Calculated properties

BaSrAu$_{10}$ [P6/mmm, no. 191] / PBEsol+D3(BJ) / average DOS within approximately ±0.4 eV of the Fermi level 0.372 states/eV per atom
AlSbTe$_{3}$ [R3m, no. 160] / PBE+D3(BJ) (remark: doubtful) / average DOS within approximately ±0.2 eV of the Fermi level 0.092 states/eV per atom
FeBr$_{2}$ [P4$_{2}$/mnm, no. 136] / DFT-LDA (remark: not the ground state) / net magnetization 1.33 Bohr magnetons per atom [lab value: FeBr2 (P-3m1): saturation moment per atom 1.416 μB (in a saturating field, 4.2 K, magnetization above the metamagnetic transition at 3.15 T)]
Cd$_{2}$NF [P$\bar{3}$m1, no. 164] / PET-MAD-S 1.6 (machine-learned potential) / atomic volume 14.5 Å^3/atom
Ba$_{2}$TiSnO$_{6}$ [P4/mmm, no. 123], uniaxial strain ε = -1.2% along [001] / r2SCAN meta-GGA / elastic strain energy 1.585 meV/atom / σ (uniaxial, tension positive) -3.195 GPa
MnTe [Cmcm], +2.4% uniaxial strain along [010] / DFT (PBEsol) / unit cell dimension a 3.857 Å / lattice parameter b 7.568 Å / c lattice constant 5.691 Å / mass density 7.298 g/cc / average nearest-neighbor distance 2.728 Å / minimum first-shell distance around Te 2.728 Å [lab value: unstrained MnTe (α, NiAs type, P63/mmc): density 6.062 g/cm³ (298 K, X-ray unit cell volume)]
SnSiO4 [Pmma], at 3 GPa / r2SCAN meta-GGA / unit cell dimension a 5.471 Å / lattice parameter b 5.648 Å / c lattice constant 8.368 Å / mass density 2.707 g/cc / average nearest-neighbor distance 1.692 Å / minimum first-shell distance around O 1.595 Å
Al$_{4}$Se$_{3}$S [P3m1, no. 156], (0001) plane strained biaxially by +3%, remaining dimensions unchanged / PBE+D3(BJ) / computed smallest valence-to-conduction band gap at the same k-point 1.627 eV
Pb$_{2}$ZrSnO$_{6}$ [P4mm, no. 99] / HSEsol / computed VBM–CBM gap 3.39 eV
RuCoPtSi6 [P3m1], +0.75% shear strain between [1-100] and [0001] / DFT (PBE) / average DOS within approximately ±0.2 eV of the Fermi level 0.382 states/eV per atom
GeBi$_{2}$Te$_{4}$, atomically thin sheet, -1% uniaxial strain along the shortest lattice vector / SCAN / directionally averaged hole effective mass (harmonic mean) 0.445 m_0
Ti$_{2}$GaB [P6$_{3}$/mmc, no. 194] / DFT (PBEsol) / lowest zone-center optical phonon frequency (negative if imaginary) 83.10 cm⁻¹
Hg$_{6}$PBi [P$\bar{6}$m2, no. 187] / PET-MAD-S 1.6 (machine-learned potential) (remark: doubtful: it includes the strain energy of another functional's geometry) / formation energy from the elements 0.33 eV/atom
SrGeO$_{3}$ [R32, no. 155], under 10 GPa pressure / MACE-MPA-0 (machine-learned potential) / atomic volume 12.4 Å^3/atom [lab value: SrGeO3 (C2/c) at ambient pressure: volume 15.91 Å³/atom (293 K, diffraction)]
Cu$_{3}$In$_{2}$AlO$_{6}$ [C2/m, no. 12], +1.5% biaxial strain parallel to (010) / DFT (PBEsol) / elastic strain energy 5.263 meV/atom / average in-plane stress (tensile positive) 4.873 GPa
defect chalcopyrite CdGa$_{2}$Te$_{4}$, uniaxial strain ε = +1.5% along [001] / LDA (VWN) / computed smallest valence-to-conduction band gap at the same k-point 0.835 eV
BaSn3O4, sheet, on the lattice of PbSn3O4 / HSE06@PBE (remark: doubtful) / ionisation energy 3.63 eV
NaInO$_{2}$ [R$\bar{3}$m, no. 166], uniaxial strain ε = -2% along [11$\bar{2}$0] / DFT (PBEsol) / electron effective mass 0.27 m_0
AuCuSnBi [P3m1, no. 156] / DFT (PBEsol) (remark: doubtful) / mean Fermi velocity ⟨v$_{F}$⟩ 8.127 10⁵ m/s
fcc Au / DFT (PBE) / bulk modulus B 139 GPa [lab value: bulk modulus 173 GPa (fcc, 293 K, adiabatic, from elastic moduli)]
Li3TaO4 [Pmn21] / DFT (PBEsol) / atomic volume 11.1 Å^3/atom [lab value: Li3TaO4 (C2/c): volume 9.43 Å³/atom (293 K, diffraction)]
Co$_{2}$AgF$_{6}$ [P4$_{2}$/mnm, no. 136] / PBE+U / net magnetization 0.78 Bohr magnetons per atom
WMoSe$_{4}$, atomically thin sheet / Stillinger-Weber (force field) / in-plane ⟨Y$_{2D}$⟩ 114.2 N/m
Ba$_{2}$ZrVO$_{6}$ [P4/mmm, no. 123] / rSCAN / average DOS within approximately ±0.2 eV of the Fermi level 0.214 states/eV per atom / spin polarization near the Fermi level 100 % / highest spin moment of any atom 1.024 μ_B